CdZnS2 (cadmium zinc sulfide) (P3m1), +2% [0001] uniaxial strain | PBEsol | lowest zone-center optical phonon frequency (negative if imaginary) 51.39 cm⁻¹
HfReS2Se2 (P3m1) | PBE+D3(BJ) | E_f -0.76 eV per atom
SiC (silicon carbide) (P-6m2) | PBEsol | crystallographic density D_x 3.728 g/cm^3 | average nearest-neighbour interatomic distance 2.079 Å | length of lattice vector a 2.838 Å | c lattice constant 2.561 Å | shortest distance between silicon and a neighbouring atom 2.079 Å [lab value: SiC (6H, P63mc): density = 3.217 g/cm³ (X-ray)]
Ba3SrTa2O9 (barium strontium tantalum oxide) (P-3m1) | LDA | mean atomic volume 15.0 Å³ per atom [lab value: Ba3SrTa2O9 (P63/mmc): volume = 16.34 Å³/atom (diffraction)]
H2FeSeO5 (C2/c) | MACE-MPA-0 (machine-learned potential) | B_0 45 GPa
CsCl-type ZrRu | PBE | theoretical bandgap 0.00 eV
BaPbTi2O6 (barium lead titanium oxide) (Pmm2) | r2SCAN (remark: doubtful) | directional harmonic mean hole mass ⟨1/m_h*⟩⁻¹ 0.940 m_e
Bi2FeInO6 (bismuth iron indium oxide) (R3) | PBE | max. atomic spin moment m_s 3.934 μB
PtNiO4 (platinum nickel oxide) (C2/m), ε_biax = -3% in the (100) plane, all other strains zero | PBE+D3(BJ) | theoretical bandgap 0.45 eV
double perovskite cesium sodium yttrium fluoride | PBEsol | mean atomic volume 18.2 Å³ per atom
Cr-Fe-Sn compound Cr3Fe3Sn2 (P-6m2), -1% [0001] uniaxial strain | vdW-DF-cx | theoretical bandgap 0.00 eV
Ir-Cu-Al compound IrCu5Al6 (Pmmm) | MACE-MPA-0 (machine-learned potential) | E_f -0.31 eV per atom
MgIr2Sn (Fm-3m), on the lattice of MgNi2Sn | LAK | theoretical bandgap 0.00 eV
Cd4TeS3 (P-43m), +1.6% [111] uniaxial strain | HSE06 | theoretical bandgap 1.39 eV
HfNbN2 (hafnium niobium nitride) (P-6m2) | SevenNet-0 (machine-learned potential) (remark: without LO-TO splitting) | highest Γ-point phonon frequency 604 cm⁻¹
Pt-Zn-Ag compound Pt2ZnAg (P4/mmm) | PBE | DOS near E_F (about ±0.2 eV) 0.485 states/eV per atom | G_H 57.97 GPa | Young's modulus E in the Hill approximation 156.3 GPa | second-order elastic constant C11 215.3 GPa | second-order elastic constant C12 137.9 GPa | second-order elastic constant C13 157.4 GPa